ZrSiO4 (P4/nbm), shear strain of +3% between the [100] and [001] directions by DFT-r2SCAN -> theoretical band gap 3.83 eV [lab value: unstrained ZrSiO4 (I41/amd): band gap = 7.1 eV (estimate from synchrotron-excited luminescence spectra)]
Sc2Ge2Te5 (P-3m1) by DFT-HSE06 -> theoretical band gap 1.11 eV
half-Heusler ScNiSb (F-43m) by DFT-PBE -> theoretical band gap 0.29 eV [lab value: band gap = 0.38 eV (Arrhenius fit of resistivity)]
CdAl2S4 (cadmium aluminum sulfide) (I-4), under 4 GPa by HSE06@PBE -> theoretical band gap 4.21 eV [lab value: CdAl2S4 (tetragonal, I-4) at ambient pressure: band gap = 4.2 eV (approximate)]
HfTiO4 (C2/m), -1.6% biaxial strain in the (001) plane by DFT-PBEsol -> theoretical band gap 2.79 eV [lab value: HfTiO4 (orthorhombic, Pbcn): optical gap = 3.42 eV (nanostructure, nanocrystalline sputtered film, allowed indirect transition, optical transmission)]
MoSiC2 (P-4m2), (001) in-plane biaxial strain of +3% by DFT-PBEsol -> theoretical band gap 0.00 eV
GeSi3O8 (Pmmm), +2.25% shear strain between [001] and [100] by DFT-PBE -> theoretical band gap 3.97 eV
CoCu intermetallic (Pmmn) by revPBE -> theoretical band gap 0.00 eV
NaLaZr2O6 (sodium lanthanum zirconium oxide) (Fm-3m) by rSCAN -> theoretical band gap 3.10 eV
TaMo intermetallic (Cmmm), +2.25% (100) biaxial strain, out-of-plane dimension fixed by PBE+SOC -> theoretical band gap 0.00 eV
NbMo3Se8 (niobium molybdenum selenide) (P-6m2) by DFT-r2SCAN -> theoretical band gap 0.00 eV
PtCuCo (F-43m) by DFT-PBE -> theoretical band gap 0.00 eV
AlInPAs (R3m) by DFT (LDA) -> theoretical band gap 0.82 eV
MgYLuGe2 (Cmmm) by DFT-PBEsol -> theoretical band gap 0.00 eV
InScAl2O6 (P21/c), +1% biaxial strain in the (001) plane, other dimensions held by DFT-HSE06 -> theoretical band gap 3.29 eV
ScAlO3 (scandium aluminum oxide) (Cm) by HSE03 -> theoretical band gap 4.61 eV
Sr2H3I (P-3m1), -1% uniaxial strain along [1-100] by HSE06@PBE -> theoretical band gap 3.03 eV
Li2ZrF6 (lithium zirconium fluoride) (P-31m), (0001) in-plane biaxial strain of -0.5% by PBE0@PBE -> theoretical band gap 10.37 eV
cubic TiSrO3 (Pm-3m) by GW (G0W0 from PBE) -> theoretical band gap 3.30 eV [lab value: band gap = 3.2 eV (cubic perovskite)]
Co2PBr (P-6m2), -1.5% (0001) biaxial strain, out-of-plane dimension fixed by DFT-PBEsol -> theoretical band gap 0.00 eV
BiSc2O4Br (P4/mmm) by GW (G0W0 from PBEsol) -> theoretical band gap 3.88 eV
ordered Hf0.5Zr0.5O2 (P-4m2), +1.6% uniaxial strain parallel to [001] by DFT-PBEsol -> theoretical band gap 4.28 eV
In2Ga3AlAs6 (indium gallium aluminum arsenide) (P3m1) by DFT-r2SCAN -> theoretical band gap 0.28 eV
rhombohedral GeSe, (0001) in-plane biaxial strain of +1% by DFT-PBE -> theoretical band gap 0.51 eV [lab value: unstrained GeSe (Pnma): band gap = 1.13 eV (single crystal, room-temperature absorption)]